Computed values

| Crystal | Space group | Case | measured | Method | Remark | Result |
|---|---|---|---|---|---|---|
| Mo3Ta | Fm-3m, no. 225 | - | - | PBEsol | - | λe-ph 0.326; electron mean free path at room temperature 14.48 nm |
| Al2CS | I-42d, no. 122 | - | - | LDA | - | electron effective mass m* 0.32 m0 |
| Ba2F2Te2Zn | P-4m2, no. 115 | - | - | HSE06 | - | calculated bandgap 2.40 eV |
| Cs2GaI5K2 | C2, no. 5 | - | - | r²SCAN | - | directional harmonic mean hole mass ⟨1/mh*⟩⁻¹ 1.823 m0; maximum zone-centre vibrational frequency of the computational cell 105.9 cm^-1; formation energy referenced to the I4 phases of K4GaI5 and Cs4GaI5 14.42 meV/atom |
| Y2PdZnAl4 | Amm2 | - | - | OFR2 | - | average DOS within approximately ±0.2 eV of the Fermi level 0.351 states/eV per atom |
| AgCdO4P | I-4, no. 82 | - | - | HLE17 | - | calculated lowest direct bandgap 3.491 eV |
| CdGeN2 | I-42d, no. 122 | - | - | PBEsol | - | average volume per atom 13.0 A^3/atom |
| L12 MnNi3 | Pm-3m, no. 221 | - | volume 11.60 Å³/atom (diffraction) | PET-OMat-S (machine-learned potential) | - | average volume per atom 11.2 A^3/atom |
| HfSbY | P4/nmm, no. 129 | - | - | r2SCAN+SOC | - | heat of formation -0.86 eV/atom |
| BaC2Fe2 | I4/mmm, no. 139 | +1.5% biaxial strain parallel to (001) | - | MN12-SX | - | average DOS within approximately ±0.2 eV of the Fermi level 0.200 states/eV per atom |
| Ag8Mn | I4/mmm, no. 139 | - | - | SevenNet-l3i5 (machine-learned potential) | not the ground state | frequency of the lowest Γ-point optical mode (negative values denote imaginary frequencies) 81.04 cm^-1 |
| As2BiCd2SbSn2 | C2, no. 5 | at a pressure of 0.5 GPa | - | HISS | - | calculated lowest direct bandgap 0.260 eV |
| Al2SrTe4 | I422, no. 97 | - | - | HSE06 | - | calculated lowest direct bandgap 2.328 eV |
| BaCd2Cs2Se4 | C2/m, no. 12 | - | - | rev-vdW-DF2 | - | calculated lowest direct bandgap 1.321 eV |
| As4Se3 | R-3m, no. 166 | - | - | r2SCAN+D3(BJ) | - | unit cell dimension a 3.748 Å; c lattice constant 39.37 Å; volumetric mass density 5.581 g/cm³; nearest-neighbor distance averaged over all atoms 2.611 Å; shortest Se–neighbor distance in the first coordination shell 2.610 Å; largest Se–ligand distance in the first coordination shell 2.779 Å |
| Al2AsSb | P-4m2, no. 115 | superlattice with 3/3 periodicity | - | HSE06 | - | calculated bandgap 1.54 eV |
| BSe | R-3m | - | - | rev-vdW-DF2 | - | average volume per atom 16.3 A^3/atom |
| GeOSc | P4/nmm, no. 129 | - | - | r²SCAN | - | heat of formation -2.01 eV/atom |
| Mn3N | P6_322, no. 182 | - | - | r²SCAN | not the ground state | average DOS within approximately ±0.2 eV of the Fermi level 0.372 states/eV per atom; spin polarization near the Fermi level 12.86 %; maximum local spin moment 2.992 Bohr magnetons |
| CdMgO4Zn2 | P-42m, no. 111 | - | - | r²SCAN | without LO-TO splitting | maximum zone-center phonon frequency (no LO-TO splitting) 531 cm^-1 |
| AsNiZn | F-43m, no. 216 | - | - | PBEsol | without LO-TO splitting | maximum zone-center phonon frequency (no LO-TO splitting) 225 cm^-1 |
| Ca2CdI6 | P-31m, no. 162 | - | - | r2SCAN+D4 | - | heat of formation -1.70 eV/atom |
| HfPtSi | P-62m, no. 189 | - | - | LDA | - | heat of formation -1.10 eV/atom |
| IrRuS6Sr | P312, no. 149 | - | - | HSE06 | - | incompressibility 104 GPa |
| MgTl2Te4 | R-3m | - | - | rVV10 | - | frequency of the lowest Γ-point optical mode (negative values denote imaginary frequencies) 13.65 cm^-1 |
| NaLi2AsBr6 | R-3 | - | - | r2SCAN+D3(BJ)-ATM | without LO-TO splitting | maximum zone-center phonon frequency (no LO-TO splitting) 294 cm^-1 |
| Cu6S4Se4SnW | Imm2, no. 44 | - | - | r²SCAN | - | heat of formation -0.44 eV/atom |
| MgZr3Pt2CuAl2 | Amm2 | - | - | HSE06 | - | heat of formation -0.83 eV/atom |
| Al2AsGaInSb3 | Cm, no. 8 | - | - | r²SCAN | - | directional harmonic mean hole mass ⟨1/mh*⟩⁻¹ 0.149 m0 |
| INaO6Ra2 | Fm-3m, no. 225 | - | - | r2SCAN+D3(BJ) | - | heat of formation -2.04 eV/atom |
| CsMgAuS2 | Cmme | - | - | PBEsol | - | average high-frequency dielectric constant 4.998; directionally averaged long-wavelength refractive index 2.236 |
| Ag2InAlTe4 | I-4 | - | - | r²SCAN | - | average volume per atom 32.4 A^3/atom |